tetragonal TiSrO₃ (I4/mcm, tetragonal), Lu(Sr) defect, 1/8 substitution
functional: PBEsol0
calculated largest eigenvalue gap in the neighborhood of the Fermi level: 3.659 eV
calculated ε(lowest unoccupied) − ε(highest occupied): 0.000 eV
experiment: undoped TiSrO3 (perovskite, I4/mcm): band gap 3.26 eV (single crystal, 3 K, optical absorption)